First-principles data

Compound & Space group & Case & Method & Result & measured \\
\hline
wadsleyite-type Co$_2$SiO$_4$ & - & - & r2SCAN+U & cell volume per atom 9.9 A^3/atom & volume 9.87 Å³/atom (diffraction) \\
SrAu$_2$Br$_8$ & C2/m & - & rev-vdW-DF2 & formation energy -0.58 eV/atom & - \\
BaCS3 & Pnma & - & GGA-PBE & net spin moment 0.00 μB per atom & - \\
SeOCl$_2$ & P2$_1$ & - & r2SCAN+D4 & formation energy -0.58 eV/atom & - \\
ordered Sc$_{0.5}$Al$_{0.5}$N & I4$_1$/amd & - & HSEsol & calculated bandgap 2.00 eV & - \\
Na3SbS4 & I-42m & - & HSE06 & calculated bandgap 3.30 eV & - \\
BaBiSe$_2$F & P4/nmm & - & r2SCAN+rVV10 & cell volume per atom 26.8 A^3/atom & - \\
Cs$_3$Hg$_4$F$_{13}$ & I4/mmm & - & r²SCAN & ρ$_{calc}$ 6.85 g/cm³; decomposition energy (negative if stable) 58 meV atom⁻¹; cohesive energy 2.66 eV/atom; N(E$_F$) 0.13 per eV per atom & - \\
Li7PaO6 & R3 & no spin & r²SCAN & cell volume per atom 10.3 A^3/atom & - \\
LiNbIrSn & F$\bar{4}$3m & - & r²SCAN & compression modulus 164 GPa & - \\
rutile (TiO$_2$) & - & - & r2SCAN+U & cell volume per atom 10.4 A^3/atom & volume 10.40 Å³/atom (diffraction) \\
BaSiF6 & R-3m & - & GGA-PBE & G-modulus 22 GPa; Young's modulus E 57 GPa & - \\